Simulation summary

trimanganese silicide in Pm-3n, #223, keeping the Mo₃Si lattice by HSE06 -> total magnetic moment per atom 2.91 μ_B/atom
ordered LaCo₂Si₀.₅Ge₀.₅N in Amm2, #38, AFM, alternating (010) planes by HSE06 -> total magnetic moment per atom 0.00 μ_B/atom
tetramanganese nitride in Pm-3m, #221, ε_[111] = -0.8%, uniaxial by r2SCAN -> total magnetic moment per atom 2.80 μ_B/atom [measured: unstrained Mn4N (Pm-3m): saturation moment per atom = 0.2 μB (0 K)]
CrSeSO₈ in Cm, #8 by rev-vdW-DF2 -> total magnetic moment per atom 0.18 μ_B/atom
iron(II) pyrophosphate in C2/m, #12, +1% uniaxial deformation along [010], cell otherwise fixed by LDA -> total magnetic moment per atom 0.73 μ_B/atom
FeCo2Se4 in C2/m by r2SCAN -> total magnetic moment per atom 0.49 μ_B/atom
neptunium antimonide in Fm-3m, #225 by WC -> total magnetic moment per atom 1.96 μ_B/atom
TiCoCu in P4/nmm, #129 by mBEEF -> total magnetic moment per atom 0.30 μ_B/atom
CrSbS₂ in C2/m, #12 by r²SCAN+rVV10 -> total magnetic moment per atom 0.00 μ_B/atom
UNi2P2 in P4/nmm by HSE06 -> total magnetic moment per atom 0.51 μ_B/atom
Fe₃Ge₂ in R-3m, #166, 120° spin structure by PBEsol -> total magnetic moment per atom 0.00 μ_B/atom [measured: Fe1.5Ge (alloy, Ni2In type, P63/mmc): saturation moment per atom = 0.84 μB]
Cr2TeO6 in P42/mnm, spins ferromagnetic by PBEsol -> total magnetic moment per atom 0.54 μ_B/atom
Co₆PtNi₂ in P-3m1, #164 by PBEsol+SOC -> total magnetic moment per atom 1.26 μ_B/atom
L10 iron platinum by revTPSS -> total magnetic moment per atom 1.64 μ_B/atom [measured: net moment = 1.7 μB/atom]
V₃SnO₈ in P2, #3 by MGGAC -> total magnetic moment per atom 0.25 μ_B/atom
Fe₂CoMn₃ in P2/m, #10, under 12 GPa by HSE12s -> total magnetic moment per atom 0.00 μ_B/atom
RuCo₇ in Pmmm, #47 by GAM -> total magnetic moment per atom 1.68 μ_B/atom
DyPtSb in I-4m2, #119, ε_[001] = +1%, uniaxial by PBEsol -> total magnetic moment per atom 0.00 μ_B/atom
RuNi3Cu4 in Cmm2 by r2SCAN -> total magnetic moment per atom 0.40 μ_B/atom
FeV2InN in P4/mmm by AM05 -> total magnetic moment per atom 0.36 μ_B/atom
MnWB in P4/mbm, on the lattice of MoWB by r2SCAN -> total magnetic moment per atom 1.12 μ_B/atom
MnV₅B₈ in C2, #5 by rVV10 -> total magnetic moment per atom 0.09 μ_B/atom
C₃₂H₂₂CuN₈O₄S₄ in P1, #1, under 4 GPa by LDA+U -> total magnetic moment per atom 0.00 μ_B/atom
Ca5Mn5O13 in P4/m by r²SCAN+rVV10 (remark: not the ground state) -> total magnetic moment per atom 0.83 μ_B/atom